Simulation summary

Task: estimate the r2SCAN+D4 result for BiS2 (#12).
Answer: shear elastic modulus 19 GPa and elastic modulus 49 GPa

Q: What does isotropic Eliashberg theory in r2SCAN give for Sc2NiGaSi5 (#38)?
A: The isotropic Migdal–Eliashberg critical temperature is 2.0 K.

Q: What does DFT (r2SCAN) give for double perovskite NaLa2OsO6?
A: The volume is 13.5 A^3/atom.
Experimentally, it has a volume of 13.38 Å³/atom (294 K, diffraction).

Q: What does Boltzmann equation in r2SCAN give for CuInSeS (I212121)?
A: The coherence fraction κ_C/(κ_P + κ_C) at 300 K from r2SCAN BTE calculations is 1.69 %, the anisotropy factor κ_lat(max)/κ_lat(min) at T = 300 K from the BTE with the r2SCAN meta-GGA is 1.06, the minimum principal component of κ_ph(300 K) from the BTE at the r²SCAN level is 6.12 W/(m K), the average phonon broadening relative to mode frequency at 300 K from the BTE with the r2SCAN functional is 2.88 % and the average lattice thermal conductivity at 300 K from the Boltzmann transport equation with r2SCAN is 6.32 W/(m K).